Simulation summary

According to HSE06 hybrid DFT, hexagonal Al₂CIn (P6₃/mmc) (at 6 GPa) has a computed bandgap energy of 0.0 eV.
According to r2SCAN50, monoclinic Cs₂Rb₂SeTe (C2/c) (ordered Imma structure) has a computed bandgap energy of 4.8 eV.
According to SCAN, tetragonal AgAlSe₄Sn (I4̄) has a computed bandgap energy of 1.5 eV. When AgAlSe4Sn (tetragonal) is measured, the band gap is 1.85 eV.
According to HSE06+D3(BJ), triclinic C₅₂H₄₆O₄ (P1̄) (at 1 GPa) has a computed bandgap energy of 2.6 eV.
At the vdW-DF3-opt2 level, MAX-phase CGaTi₂ (+3% (112̄0) biaxial strain) shows a computed bandgap energy of 0.0 eV.
At the PBE0 level, Cs2CdSnTeSe3 (Cm) shows a computed bandgap energy of 3.2 eV.
At the WC level, tetragonal Ba₂OSb₂Sr₂ (I4/mmm) shows a computed bandgap energy of 0.5 eV.
According to SCAN, HfSiO4 (I41/amd) (+1.5% uniaxial strain along [110]) has a computed bandgap energy of 5.9 eV. In experiments on unstrained HfSiO4 (amorphous), the band gap is 6.0 eV.
At the HSE06+D3(BJ) level, triclinic C₁₄H₁₄N₄O₆ (P1̄) (remark: doubtful: the cell isn't fully relaxed) shows a computed bandgap energy of 3.5 eV.
According to HISS, Ca6SiGeO2 (P4/mmm) has a computed bandgap energy of 0.7 eV. As measured, Ca6SiGeO2 (alloy, Pnma) has a band gap of 0.84 eV (diffuse reflectance).
According to r2SCAN meta-GGA, orthorhombic CrV₁₁ (Cmmm) has a computed bandgap energy of 0.0 eV.
According to CAM-B3LYP, orthorhombic CdCsLaSe₃ (Cmcm) has a computed bandgap energy of 5.9 eV.
According to r2SCAN+SOC, Sc4IrAg2Zn (R-3m) (at 4 GPa) has a computed bandgap energy of 0.0 eV.
According to r2SCAN+SOC, monoclinic Co₂FeNi (P2/m) has a computed bandgap energy of 0.0 eV.
According to r2SCANh, monoclinic O₇SrTi₃ (P2₁/m) (uniaxially strained by +2% along [100], zero transverse strain) has a computed bandgap energy of 3.7 eV.
At the DD-PBE0 level, triclinic NbO₁₀V₃ (P1) shows a computed bandgap energy of 2.9 eV.
According to PBEsol+DMFT, hexagonal manganous sulfide (P6₃mc) (remark: not the ground state) has a computed bandgap energy of 2.9 eV.
At the r2SCAN meta-GGA level, monoclinic Cd₄Cu₂La₃ (C2/m) shows a computed bandgap energy of 0.0 eV.
According to HISS, CaNbS3 (Pm-3m) (on the lattice of SrNbS3) has a computed bandgap energy of 0.0 eV.
At the HSE06@PBE level, trigonal ordered In₀.₅Al₀.₅As (P3m1) (lattice parameters set to InAlP₂ values) shows a computed bandgap energy of 1.6 eV.
At the HSE03 level, Fe2Co2Si (R-3m) shows a computed bandgap energy of 0.0 eV.
At the DFT (PBEsol) level, trigonal GeO₆Si₂Zn (P3m1) shows a computed bandgap energy of 0.0 eV.
At the MVS level, HP1-silicon(IV) sulfide (P2₁/c) shows a computed bandgap energy of 3.9 eV.
According to QSGW, tetragonal titanium orthosilicate (I4₁/a) (uniaxial strain ∥ [110]: +1.5%) has a computed bandgap energy of 5.1 eV.